First-principles data

Crystal & Symmetry & System & Method & Remark & Result & observed \\
\hline
beta-indium monoselenide & - & - & DFT-LDA & - & elastic constant C33 36.68 GPa; elastic constant C44 7.99 GPa & - \\
ZrNbCN & P4/mmm, #123 & - & DFT (PBEsol) & - & lattice constant a 3.168 Å; lattice constant c 4.535 Å; density 7.667 g/cm³; mean distance to the nearest neighbour 2.240 Å; shortest distance from Nb to its first shell of neighbours 2.240 Å; longest distance from Nb to its first shell of neighbours 2.267 Å & - \\
NiPt2CoSi4 & Pm, #6 & biaxial ε∥ = -1%, (010) plane & rev-vdW-DF2 & - & energy relative to the unstrained cell 1.572 meV/atom; mean in-plane stress, positive in tension -2.009 GPa & - \\
Ba & Im-3m & - & PBE+D3(BJ) & - & calculated band gap 0.00 eV & band gap 0 eV (bcc, a metal, no gap) \\
merenskyite (palladium ditelluride) & - & - & rev-vdW-DF2 & - & volume 24.7 Å³/atom & volume 23.90 Å³/atom (113 K, diffraction) \\
Zr2HfCN2 & C2, #5 & - & DFT-LDA & - & density of states within about 0.4 eV of the Fermi level 0.275 states/eV per atom & - \\
MgMnSeTe & Pm & -1% uniaxial strain along [001] & DFT (PBE) & - & net moment 0.00 μB/atom & - \\
YScN2 & P4/mmm, #123 & - & DFT (PBEsol) & without LO-TO splitting & top optical phonon 525 cm-1 & - \\
HfSeTe & C2/m, #12 & uniaxial [010] strain of -1.5% & r2SCAN+rVV10 & doubtful: it includes the strain energy of another functional's geometry & energy relative to the unstrained cell 6.452 meV/atom & - \\
GeSnO4 & P312, #149 & - & PBE0 & - & calculated band gap 5.05 eV & - \\
Ta2NbW2C5 & C2/m & -0.75% uniaxial strain along [001] & DFT (r2SCAN) & - & density of states within about 0.2 eV of the Fermi level 0.384 states/eV per atom; energy relative to the unstrained cell 0.840 meV/atom; uniaxial stress, positive in tension -3.229 GPa & - \\
CuO & P42/mmc & -1.2% uniaxial strain along [001] & DFT (PBE) & - & lowest optical phonon at the zone centre (negative if imaginary) 175.4 cm⁻¹ & - \\
CdTi2Si & Pmmm, #47 & - & DFT (PBEsol) & - & energy of formation -0.31 eV/atom & - \\
rhombohedral AgBiSe2 & R-3m & - & DFT (r2SCAN) & doubtful: it includes the strain energy of another functional's geometry & energy of formation -0.31 eV/atom & AgBiSe2 (P-3m1): formation enthalpy -94.1 kJ/mol, or -0.244 eV/atom (298 K, EMF) \\
SbVBr8 & P2 & - & PBE+D3(BJ) & without LO-TO splitting & top optical phonon 294 cm-1 & - \\
SnHfSe4 & P-4m2, #115 & - & DFT (PBE) & - & energy of formation -0.61 eV/atom & - \\